{"formula": "CO2 (carbon dioxide)", "sg": "No. 136", "xc": "rVV10", "remark": "doubtful: two programs disagree under rVV10", "volume [A^3/atom]": 14.0, "measured": "CO2 (Pa-3): volume 14.82 Å³/atom (150 K, diffraction)"}